We ran PBEsol on InB2PAs2 (P3m1, No. 156) and found that its volume per atom is 17.0 Å³/atom.
When Al2AgCo (P4/mmm, No. 123) (-3% biaxial strain in the (001) plane) is calculated with PBEsol, the volume per atom is 13.4 Å³/atom.
We ran PBEsol on rock-salt SnSe and found that its volume per atom is 27.0 Å³/atom. When it is measured, the volume is 27.27 Å³/atom (diffraction).
When MoGeSi (I4mm) (+1% biaxial strain in the (001) plane) is calculated with PBEsol, the volume per atom is 14.3 Å³/atom.
We ran PBE on LiNaCl2 (P4/mmm, No. 123) and found that its volume per atom is 20.3 Å³/atom.
When Cd4Se3Te (P3m1, No. 156) (-1.2% biaxial strain in the (0001) plane) is calculated with LDA, the volume per atom is 28.5 Å³/atom.
When AgCsF3 (I4/mcm, No. 140) (+0.8% biaxial strain in the (001) plane) is calculated with PBEsol, the volume per atom is 17.4 Å³/atom. In experiments on unstrained AgCsF3 (I4/mcm), the volume is 17.94 Å³/atom (diffraction).
We ran PBEsol on Sn2Ti4CN (P-3m1, No. 164) and found that its volume per atom is 14.3 Å³/atom.